| formula | symmetry | expt. | method | result |
|---|---|---|---|---|
| Ba2Ni2OS2F2 | I4/mmm | - | PET-OMat-S (machine-learned potential) | Hill-averaged shear modulus G_H 38.36 GPa; Hill-averaged Young's modulus 97.28 GPa; second-order elastic constant C11 134.4 GPa; second-order elastic constant C12 58.75 GPa; second-order elastic constant C13 42.35 GPa; second-order elastic constant C33 90.80 GPa |
| Mg4GeSiO8 | P3m1 | - | rigid-ion Morse (force field) | Hill-averaged shear modulus G_H 49.32 GPa; Hill-averaged Young's modulus 128.7 GPa; second-order elastic constant C11 145.7 GPa; second-order elastic constant C12 80.88 GPa; second-order elastic constant C13 64.83 GPa; second-order elastic constant C33 311.9 GPa |
| PtNiGeSi | Pmn21 | - | SevenNet-l3i5 (machine-learned potential) | Hill-averaged shear modulus G_H 38.84 GPa; Hill-averaged Young's modulus 107.2 GPa |
| Li2TaNbO6 | P4/m | - | MACE-MPA-0 (machine-learned potential) | Hill-averaged shear modulus G_H 92.70 GPa; Hill-averaged Young's modulus 227.9 GPa; second-order elastic constant C11 223.2 GPa; second-order elastic constant C12 96.18 GPa; second-order elastic constant C13 57.45 GPa; second-order elastic constant C33 423.1 GPa |
| Mg3ZnO4 | Cmmm | - | DFT (PBE) | Hill-averaged shear modulus G_H 98.75 GPa; Hill-averaged Young's modulus 244.5 GPa; energy relative to the P3m1 phase -31.75 meV per atom; VRH Poisson's ratio 0.238; polycrystalline longitudinal sound velocity 8.159 km/s |
| Zr3Nb2C5 | I4/mmm | - | PET-MAD-S 1.6 (machine-learned potential) | Hill-averaged shear modulus G_H 167.3 GPa; Hill-averaged Young's modulus 405.0 GPa; second-order elastic constant C11 446.9 GPa; second-order elastic constant C12 163.7 GPa; second-order elastic constant C13 85.92 GPa; second-order elastic constant C33 533.9 GPa |
| Al2PAs | P3m1 | - | DFT (PBE) | Hill-averaged shear modulus G_H 42.00 GPa; Hill-averaged Young's modulus 106.1 GPa; second-order elastic constant C11 136.4 GPa; second-order elastic constant C12 50.29 GPa; second-order elastic constant C13 35.74 GPa |
| Sb2Te3 | R-3m | shear modulus 18 GPa (polycrystal, 300 K, resonant ultrasound), Young's modulus 45 GPa (polycrystal, 300 K, resonant ultrasound) | PBE+D3(BJ) | Hill-averaged shear modulus G_H 25.85 GPa; Hill-averaged Young's modulus 64.04 GPa; second-order elastic constant C11 81.43 GPa; second-order elastic constant C12 20.03 GPa; second-order elastic constant C13 28.65 GPa; second-order elastic constant C33 53.94 GPa |
| AlAgCu2 | P-3m1 | - | PET-OMat-S (machine-learned potential) | Hill-averaged shear modulus G_H 33.87 GPa; Hill-averaged Young's modulus 92.10 GPa; second-order elastic constant C11 150.7 GPa; second-order elastic constant C12 98.26 GPa; second-order elastic constant C13 71.15 GPa; second-order elastic constant C33 203.8 GPa |
| Ni12LiAl3 | P4/mmm | - | PET-OMat-S (machine-learned potential) | Hill-averaged shear modulus G_H 74.70 GPa; Hill-averaged Young's modulus 195.6 GPa; second-order elastic constant C11 224.8 GPa; second-order elastic constant C12 144.5 GPa; second-order elastic constant C13 147.0 GPa; second-order elastic constant C33 213.5 GPa |
| RuCoVSi6 | I4mm | - | MACE-MPA-0 (machine-learned potential) | Hill-averaged shear modulus G_H 63.79 GPa; Hill-averaged Young's modulus 167.4 GPa; second-order elastic constant C11 173.4 GPa; second-order elastic constant C12 122.9 GPa; second-order elastic constant C13 129.3 GPa; second-order elastic constant C33 253.9 GPa |
| In4Sb3P | P-43m | - | DFT-LDA | Hill-averaged shear modulus G_H 22.45 GPa; Hill-averaged Young's modulus 58.74 GPa; second-order elastic constant C11 71.55 GPa; second-order elastic constant C12 40.73 GPa; second-order elastic constant C44 28.89 GPa; VRH Poisson's ratio 0.308 |